Computed values

* Cu2Pt3Sr (space group P6/mmm, no. 191): DFT-PBEsol cell volume per atom 17.1 Å3/atom
* BeCd4Te5 (space group I-4): DFT-HSE06 cell volume per atom 32.2 Å3/atom
* MoMgSrRaO6 (space group F-43m, no. 216): r²SCANh cell volume per atom 13.1 Å3/atom
* LuGeNO2 (space group Imma): DFT-PBEsol cell volume per atom 10.5 Å3/atom
* CuNiYSi2 (space group I-4m2, no. 119): BLYP cell volume per atom 16.2 Å3/atom
* NaClF (space group I4/mmm, no. 139): DFT-HSE06 cell volume per atom 17.8 Å3/atom
* ScSi2 (space group P21/m, no. 11): DFT-PBEsol cell volume per atom 16.2 Å3/atom; vs experiment: ScSi2 (P6/mmm): volume 14.97 Å³/atom (diffraction)
* InYS3 (space group Pnma, no. 62): DFT (LDA) cell volume per atom 20.8 Å3/atom
* Ga2As2STe5 (space group R3m): rVV10 cell volume per atom 27.4 Å3/atom
* B2 PtSc: DFT (LDA) cell volume per atom 16.8 Å3/atom; vs experiment: volume 17.48 Å³/atom (diffraction)
* ordered Ga0.5Al0.5P (space group P2/m, no. 10): DFT-r2SCAN cell volume per atom 20.8 Å3/atom
* ordered Hf0.75Zr0.25AuAl (space group Imm2, no. 44): r²SCAN+D3(BJ) cell volume per atom 17.8 Å3/atom
* ordered AlP0.4As0.4Sb0.2 (space group R3m, no. 160): DFT-PBEsol cell volume per atom 23.0 Å3/atom
* CaCdAgIn (space group F-43m): MS1 cell volume per atom 22.7 Å3/atom
* ordered Ba2Si0.5Ge0.5O4 (space group Pmn21, no. 31), at 8 GPa: DFT-PBEsol cell volume per atom 14.7 Å3/atom
* SiGe4C (space group P3m1, no. 156), at 4.5 GPa: DFT-HSE06 cell volume per atom 17.9 Å3/atom
* AlYF6 (space group Fm-3m, no. 225), +3% biaxial strain in the (001) plane: HISS cell volume per atom 16.5 Å3/atom
* BaAsPN4 (space group Cc): DFT-r2SCAN cell volume per atom 14.4 Å3/atom
* Fe2BaC2 (space group I4/mmm, no. 139), +1.5% biaxial strain in the (001) plane: DFT-PBEsol cell volume per atom 13.7 Å3/atom
* RhCo (space group Amm2, no. 38): DFT-PBEsol cell volume per atom 12.2 Å3/atom
* Mg2ZnAs2 (space group P3m1), -2.25% biaxial strain in the (0001) plane: PET-MAD-S 1.6 (machine-learned potential) cell volume per atom 19.5 Å3/atom
* Cu3Ca2Si (space group R-3m, no. 166): MS2 cell volume per atom 16.9 Å3/atom
* ordered In0.75Ga0.25P0.75As0.25 (space group Pm, no. 6), -0.75% biaxial strain in the (001) plane: TM cell volume per atom 24.4 Å3/atom
* In2S3 (space group C2/m, no. 12): DFT-r2SCAN cell volume per atom 23.2 Å3/atom; vs experiment: In2S3 (R-3c): volume 21.83 Å³/atom (diffraction)